{"formula": "Ti₄CuAg", "sg": "Cmmm", "xc": "PBEsol", "formation energy from the elements [eV atom⁻¹]": -0.1}
{"formula": "CaOBr", "sg": "C2/m", "xc": "HSE06", "calculated VBM–CBM gap [eV]": 4.8}
{"formula": "NbRhPb", "sg": "F4̄3m", "xc": "PBEsol", "elastic stiffness constant C44 [GPa]": 54.10, "Poisson's ratio (Voigt–Reuss–Hill average)": 0.346, "longitudinal acoustic velocity (polycrystalline average) [km s⁻¹]": 4.579, "isotropic aggregate VS [km s⁻¹]": 2.222, "θD^el [K]": 274.1}
{"formula": "NaAg2BiCl6", "sg": "R3", "xc": "HSE06", "calculated VBM–CBM gap [eV]": 4.2}
{"formula": "BaSeS", "sg": "Cmcm", "xc": "HSE06+D3", "unit-cell edge length a [Å]": 4.350, "length of lattice vector b [Å]": 19.33, "c [Å]": 4.343, "density ρ [g/cm^3]": 4.518, "average distance from each atom to its closest neighbor [Å]": 2.571}
{"formula": "rock-salt magnesium oxide", "case": "[001], [110] shear strain component = +1.5%", "xc": "LDA", "remark": "without LO-TO splitting", "top zone-centre optical mode [cm-1]": 416, "experiment": "unstrained MgO (rocksalt, Fm-3m): highest zone-centre phonon 401 cm⁻¹ (powder, IR absorption)"}
{"formula": "SrZnGa₂O₅", "sg": "C2", "xc": "MVS", "calculated VBM–CBM gap [eV]": 2.6}
{"formula": "MgTa₂Ti", "sg": "P4/mmm", "xc": "HSE06", "formation energy from the elements [eV atom⁻¹]": 0.2}